First-principles data

1. ThTeSe (Pnma): HSE06 hybrid DFT computed band gap 0.53 eV
2. MgNi2Si2 (I4/mmm): r2SCAN meta-GGA computed band gap 0.00 eV
3. Tl8B2Se6BrCl (Cm): DD-r²SCANH with spin-orbit coupling computed band gap 2.08 eV
4. KCuZrS3 (Cmcm): HSE06 hybrid DFT computed band gap 1.47 eV; vs measured: optical gap 1.4 eV (at an unstated temperature, by diffuse reflectance, on a powder)
5. wurtzite AlN (P6_3mc): HSE06 hybrid DFT computed band gap 5.62 eV; vs measured: band gap 6.28 eV (hexagonal, 0 K)
6. Ra3BaPt2 (P-4m2): r2SCAN meta-GGA computed band gap 0.00 eV
7. NaTiON (Pmmn): HSE06 hybrid DFT computed band gap 1.49 eV
8. Ra2AcTaO6 (R3): DD-r²SCANH with spin-orbit coupling computed band gap 5.84 eV
9. OsSbP (P2_1/c): r2SCAN meta-GGA computed band gap 0.55 eV
10. Na2Al2O(BO3)2 (P-3m1): HSE06 hybrid DFT computed band gap 5.28 eV
11. Na2Hg2SnSb (P-6m2): r2SCAN meta-GGA computed band gap 0.00 eV
12. Cs3SbBr6 (Fm-3m): DFT (PBE) computed band gap 2.87 eV
13. Ni5GaAs (P4/mmm): r2SCAN meta-GGA computed band gap 0.00 eV
14. HgNb2O6 (C2/m): HSE06 hybrid DFT computed band gap 3.62 eV
15. Pb2Sb2Te5 (P-3m1): HSE06 hybrid DFT computed band gap 0.69 eV
16. beta-ZrNBr: r²SCAN+rVV10 computed band gap 1.72 eV
17. PdZr3S6 (P31m): r2SCAN meta-GGA computed band gap 0.77 eV
18. SrAl2Si2O8 (P-3): HSE06 hybrid DFT computed band gap 6.76 eV
19. Li2CoO3 (C2/m): HSE06 hybrid DFT computed band gap 2.88 eV
20. LiF (P6_3/mmc): HSE06 hybrid DFT computed band gap 9.98 eV; vs measured: LiF (Fm-3m): band gap 13.7 eV (single crystal, direct)
21. β-K2CO3: HSE06 hybrid DFT computed band gap 5.79 eV
22. AgAlGeSe4 (I-4): HSE06 hybrid DFT computed band gap 2.46 eV; vs measured: AgAlGeSe4 (phase not stated): band gap 2.02 eV
23. GeAsP (Pmc2_1): HSE06 hybrid DFT computed band gap 2.04 eV
24. Cs2RbYCl6 (Fm-3m): HSE06 hybrid DFT computed band gap 6.42 eV